Within PET-OMAD-S (machine-learned potential), TaVS5 in Pm, #6 (remark: without LO-TO splitting) is found to have a highest zone-center phonon of 421 cm-1.
Fe3NiB4 in Imm2, #44 (ε_[001] = -2%, uniaxial) was studied in PBEsol, where its longest distance from Ni to its first shell of neighbours equals 2.133 Å and its mean transverse strain equals 0.608 %.
MgZnSe2 in P3m1, #156 was studied in PBE0@PBE, where its calculated smallest direct gap equals 3.218 eV.
Within PBEsol, SiGe in P3m1, #156 is found to have a formation energy of 0.0 eV/atom.
orthorhombic WSnO4 was studied in PET-OMAD-S (machine-learned potential), where its volume equals 14 Å³/atom. Measurements on it find a volume of 13.65 Å³/atom (diffraction).
Within SevenNet-l3i5 (machine-learned potential), ScGaO3 in I4/mcm, #140 is found to have a formation energy of -2.4 eV/atom.
Ca2PbCl6 in P-3m1, #164 was studied in SevenNet-0 (machine-learned potential) (remark: without LO-TO splitting), where its highest zone-center phonon equals 221 cm-1.
Within PBEsol, TaNbO5 in P2/m, #10 (remark: doubtful) is found to have an electron effective mass of 0.65 m_e.